- clinopyroxene CaMnGe$_2$O$_6$: DFT-HSE06 calculated energy gap 2.84 eV [experimental value: band gap 3.44 eV (powder, diffuse reflectance)]